tetragonal niobium sulfide Nb<sub>2</sub>S(001) surface [P4/nmm, No. 129] (slab: large) was studied in RPBE, where its E<sub>ad</sub> of H using RPBE equals 0.63 eV, its E<sub>ad</sub> of Cl using RPBE equals 0.04 eV and its difference in energy of adsorption (H minus Cl) at the GGA-RPBE level equals 0.60 eV.
monoclinic CdCu<sub>2</sub>Se<sub>3</sub>SiTe [Cm, No. 8] was studied in DFT (r2SCAN), where its net magnetic moment μ equals 0.00 Bohr magnetons per atom.
YAlSe3 [P21/c] was studied in DFT (r2SCAN), where its net magnetic moment μ equals 0.00 Bohr magnetons per atom.
Within DFT (r2SCAN), Y2Cd [P63/mmc] is found to have a shear modulus G of 30 GPa and a Young modulus of 77 GPa.
triclinic O<sub>32</sub>SiSr<sub>16</sub>V<sub>7</sub> [P-1, No. 2] was studied in r2SCAN+U, where its bulk elastic modulus equals 135 GPa.
monoclinic Al<sub>2</sub>O<sub>11</sub>Te<sub>4</sub> [P2<sub>1</sub>/c, No. 14] was studied in r2SCAN+rVV10, where its net magnetic moment μ equals 0.00 Bohr magnetons per atom.
Within DFT (r2SCAN), Y3RuCu2 [P4/mmm] is found to have a spin polarization of the current (negative for minority spin) of 0.00 %, a ħω_p (minimum over directions) of 4.53 eV, a largest principal plasma frequency of 4.77 eV, a ρ × λ of 13.3 10⁻¹⁶ Ω m², a product of bulk resistivity and mean free path along the most favourable axis of 13.1 10⁻¹⁶ Ω m² and a ρλ along the worst axis of 13.7 10⁻¹⁶ Ω m².
Within DFT (r2SCAN), rhombohedral barium hafnium oxide Ba<sub>4</sub>HfO<sub>6</sub> [R-3c, No. 167] is found to have an atomic volume of 18.3 A^3/atom.
monoclinic SnC<sub>6</sub>P<sub>2</sub>H<sub>18</sub>Cl<sub>4</sub> [P2<sub>1</sub>/c, No. 14] was studied in DFT (r2SCAN), where its ε<sub>∞</sub> (r2SCAN) equals 2.90.
Within r2SCAN+rVV10, orthorhombic O<sub>4</sub>SbTa [Pbcn, No. 60] is found to have a calculated minimum direct band gap of 2.82 eV. Experimentally, O4SbTa (Pna21) has a band gap of 3.7 eV (powder, diffuse reflectance).
Ag2BeSnSe4 [I-4] was studied in r2SCAN+rVV10, where its atomic volume equals 24.1 A^3/atom.
A neutral S vacancy (V<sub>S</sub>) in trigonal Ag<sub>2</sub>RbS<sub>4</sub>Sb [P3<sub>2</sub>21, No. 154] (S-rich growth conditions) was studied in DFT (r2SCAN), where its formation enthalpy equals 0.65 eV.
Interstitial Al (Al<sub>i</sub>) in pseudowollastonite-type GeO<sub>3</sub>Sr was studied in a hydrogen-like model (on r2SCAN's band mass) (remark: a hydrogen-like estimate), where its defect donor level below the conduction band edge equals 0.10 eV.
tetragonal cobalt aluminum germanide Co<sub>6</sub>AlGe [P4/mmm, No. 123] was studied in DFT (PBEsol), where its maximum atomic magnetic moment μ<sub>max</sub> equals 1.63 μ_B, its μ<sub>0M</sub> equals 1.03 T, its unsigned degree of spin polarisation at E<sub>F</sub> equals 64 % and its magnetic energy difference ΔE = E<sub>other</sub> − E<sub>FM</sub> (lowest-energy other order) equals 123 meV per magnetic atom.
Within DFT (r2SCAN), orthorhombic intermetallic MnFe<sub>5</sub>Al<sub>4</sub> [Pmmm, No. 47] is found to have a mean E<sub>vac</sub> for a set of vacancies of 1.60 eV.
orthorhombic BrSeTb [Pmmn, No. 59] was studied in DFT (PBEsol), where its energy to promote an f electron to empty band states (Hubbard-I limit) equals 3.8 eV.
Within DFT (r2SCAN), a neutral Mg vacancy in LiMgN [Pnma] is found to have a vacancy-induced Δμ<sub>tot</sub> of 1.75 μ_B.
Within r2SCAN+rVV10, rhombohedral As<sub>4</sub>CdGa<sub>4</sub>S [R3m, No. 160] is found to have a shear modulus G of 40 GPa and a Young modulus of 100 GPa.
Within DFT (r2SCAN), hexagonal magnesium nickel antimonide MgNi<sub>2</sub>Sb(10-13) surface [P6<sub>3</sub>/mmc, No. 194] (treated as non-magnetic) is found to have an E<sub>surf</sub> of 1.20 J m-2.
BiGa2S4 [P4/nnc] was studied in r2SCAN+rVV10, where its hole polaron level above the VBM equals 0.94 eV and its STH binding energy equals 0.31 eV.
triclinic LiP<sub>8</sub>S<sub>32</sub>Sn<sub>8</sub>Tl<sub>7</sub> [P1, No. 1] was studied in HSEsol, where its calculated band gap with SOC equals 2.13 eV, its density equals 4.44 g/cm3 and its energy relative to competing phases equals 11 meV/atom.
trigonal titanium vanadium oxide Ti<sub>2</sub>V<sub>4</sub>O<sub>9</sub> [P-3c1, No. 165] was studied in r2SCAN+rVV10, where its maximum atomic magnetic moment μ<sub>max</sub> equals 1.66 μ_B, its μ<sub>0M</sub> equals 0.00 T and its magnetic energy difference ΔE = E<sub>other</sub> − E<sub>FM</sub> (lowest-energy other order) equals -118 meV per magnetic atom.
cubic intermetallic V<sub>2</sub>MoRe [Fm-3m, No. 225] was studied in DFT (r2SCAN), where its bulk elastic modulus equals 273 GPa.
Within hybrid DFT (HSE06), monoclinic Ag<sub>2</sub>HgS<sub>3</sub>SeSn [Pc, No. 7] is found to have a net magnetic moment μ of 0.00 Bohr magnetons per atom.